compound & space group & case & functional & result & experiment \\
\hline
BaCuBS₃ & P2₁/c & - & r²SCAN & average volume per atom 22.6 Å3/atom & - \\
NaYBe₂F₈ & I4̄m2 & - & HSE & computed band gap 10.39 eV & - \\
EuPtAl₂ & Cmcm & - & r²SCAN & net spin moment 0.00 μ_B/atom & - \\
ordered Cs₀.₅K₀.₅BeVO₄ & P3̄m1 & - & r²SCAN+rVV10 & shear elastic modulus 28.5 GPa; modulus of elasticity 71.6 GPa & - \\
NaSb₃O₈ & P6̄2m & - & r²SCAN & ΔH_f -1.42 eV atom⁻¹ & - \\
Li₃TeF & Pm3̄m & - & r²SCAN & net spin moment 0.00 μ_B/atom & - \\
FeTiSbO₆ & R3 & - & r²SCAN+U & incompressibility 156 GPa & - \\
BiHgS₂Cl & C2/m & - & LDA & net spin moment 0.00 μ_B/atom & - \\
TiCo2Si3 & P6/mmm & - & r²SCAN & theoretical density 5.63 g/cm³; energy above the convex hull of competing phases 240 meV/atom; cohesive energy E_c 5.06 eV atom⁻¹; density of states at the Fermi energy 0.54 per eV per atom & - \\
NaAgZn₂As₂ & P4/nmm & no spin & r²SCAN & average volume per atom 19.8 Å3/atom & - \\
Mn₂RhBe₃ & P6₃/mmc & - & r²SCAN & theoretical density 6.01 g/cm³; energy above the convex hull of competing phases 66 meV/atom; cohesive energy E_c 4.23 eV atom⁻¹; density of states at the Fermi energy 0.35 per eV per atom & - \\
thortveitite-type Lu₂Si₂O₇ & - & - & PBE0 & net spin moment 0.00 μ_B/atom & - \\
KAg₃O₂ & Ibam & - & r²SCAN & theoretical density 6.03 g/cm³; energy above the convex hull of competing phases 16 meV/atom; cohesive energy E_c 3.03 eV atom⁻¹ & - \\
Na₂AuP & Cmcm & - & HSEsol & ΔH_f -0.49 eV atom⁻¹ & - \\
Fe₄SiP & P6̄ & - & r²SCAN & ΔH_f -0.26 eV atom⁻¹ & - \\
cubic K3ScF6 & Fm-3m & - & HSE & computed band gap 8.49 eV & - \\
ordered Rb₀.₅Na₁.₅PdC₂ & P3m1 & - & r²SCAN+rVV10 & net spin moment 0.00 μ_B/atom & - \\
MgOsSi & Fdd2 & - & r²SCAN & ΔH_f -0.15 eV atom⁻¹ & - \\
LiBiS₂ & I4₁/amd & - & HSE & ΔH_f -0.77 eV atom⁻¹ & - \\
PtRhTe₂I₂ & C2/m & - & r²SCAN+rVV10 & theoretical density 7.74 g/cm³; energy above the convex hull of competing phases 48 meV/atom; cohesive energy E_c 3.66 eV atom⁻¹ & - \\
LiGeBO4 & I-4 & - & r²SCAN & average volume per atom 10.0 Å3/atom & volume 9.99 Å³/atom (diffraction) \\
LiBe₂BO₄ & I4̄2m & - & r²SCAN & computed band gap 7.57 eV & - \\
ordered Sn₁.₈Si₃.₂O₆S₄ & C2 & - & r²SCAN+rVV10 & energy above the convex hull of competing phases 50 meV/atom & - \\
HfAgSn & F4̄3m & - & r²SCAN & average volume per atom 22.4 Å3/atom & - \\